Computed values

* OsTlO3 (R-3), point defect Tl(Os)^{×}, 40-atom cell: r2SCAN total spin magnetic moment of the cell 1 μB
* Ta15Ru (Pm-3m), neutral Ta vacancy (site 2 of 4), 32-atom cell, Ru-rich: TM (remark: doubtful: it includes the strain energy of another functional's geometry) defect formation energy 2.66 eV
* Cu2ZnGeTe4 (C2): PET-MAD-S 1.6 (machine-learned potential) atomic volume 27.3 Å³/atom
* AuAg14Zn (Amm2), point defect H(i)^{×}, 32-atom cell, from the pure elements: r2SCAN defect formation energy 0.74 eV
* GaAlPAs (Pmm2), point defect Ga(As)^{×}, 32-atom cell: v2-sregTM (remark: doubtful) calculated maximum gap around the Fermi energy 0.358 eV
* orthorhombic GdAlO3, point defect Si(Al), 1 in 8: PBEsol calculated maximum gap around the Fermi energy 3.748 eV, calculated E_gap (HOMO-LUMO) 0.000 eV [experiment: undoped GdAlO3 (Pnma): optical gap 7.08 eV (host exciton energy)]
* MgB (R-3m), (11-20) surface, 4.7 Å film: LDA calculated bandgap 0.00 eV
* Sr2CoAuN (P4/mmm), point defect Fe(Au), 1 in 6: HSE06 (remark: doubtful: the cells may be in different spin or electronic states, so their differences needn't come from the stated change) D(E) averaged from about 0.4 eV below to about 0.4 eV above E_F 0.371 states/eV per atom
* Zn5SeTe4 (I-4m2), (100) surface, 8.5 Å film: HISS calculated bandgap 2.83 eV
* CdZn2Se3 (Cc), (010) surface plane, 6.1 Å film: HISS ionization energy 6.45 eV
* As2Te3 (C2/m): rVV10 atomic volume 29.6 Å³/atom
* NbNi2Al5 (C2/m), Fe substituting for Ni, 1 in 8: HSE06 D(E) averaged from about 0.4 eV below to about 0.4 eV above E_F 0.200 states/eV per atom
* Ag3Sn4 (C2/m), (001) surface plane, 16.6 Å film: r²SCAN+SOC (remark: doubtful) D(E) averaged from about 0.2 eV below to about 0.2 eV above E_F 0.378 states/eV per atom
* Cd3Ga (Cmcm): PET-OMat-S (machine-learned potential) enthalpy of formation 0.04 eV atom⁻¹
* CaNi2Ga2, (100)-oriented slab, about 8 Å thick, with Eu for the outermost Ca: PBEsol mean distance to the closest neighbouring atom 2.444 Å, out-of-plane distance between the outermost atoms 6.397 Å, distance from a substituted site to the nearest host atom in the film 2.953 Å
* K2SiAsP (Ima2): r2SCAN speed of sound (shear waves, polycrystal) 2.292 km s⁻¹, θ_D from the mean sound velocity 249.2 K
* ScCuIn (P63/mmc): PBEsol elastic constant C33 105.2 GPa, elastic constant C44 49.79 GPa, Poisson's ratio (Voigt–Reuss–Hill average) 0.283, v_L (polycrystal) 4.707 km s⁻¹, speed of sound (shear waves, polycrystal) 2.588 km s⁻¹, θ_D from the mean sound velocity 326.8 K
* HfZrS3Te (Pm), atomically thin sheet, 1 layer: r²SCAN+D3(BJ) ionization energy 5.23 eV
* Ti4NbVSi4 (P4/m): optB88-vdW atomic volume 15.1 Å³/atom
* TiMo5PtAl (Pmm2), neutral Ti-on-Al antisite, 32-atom cell, from the pure elements: SevenNet-l3i5 (machine-learned potential) defect formation energy 0.35 eV
* CdSn2Se3 (I4/mmm): rev-vdW-DF2 atomic volume 26.1 Å³/atom
* AuZnGe (F-43m), point defect Ni(Zn), 1 in 8: HISS D(E) averaged from about 0.4 eV below to about 0.4 eV above E_F 0.281 states/eV per atom
* CaH2F4 (Fddd), (010) surface, 5.0 Å film: r2SCAN conduction band minimum below the vacuum level 1.25 eV
* Cd5HgS4Te2 (P1), neutral Cd interstitial, 24-atom cell, from the pure elements: PET-OMAD-S (machine-learned potential) defect formation energy 0.99 eV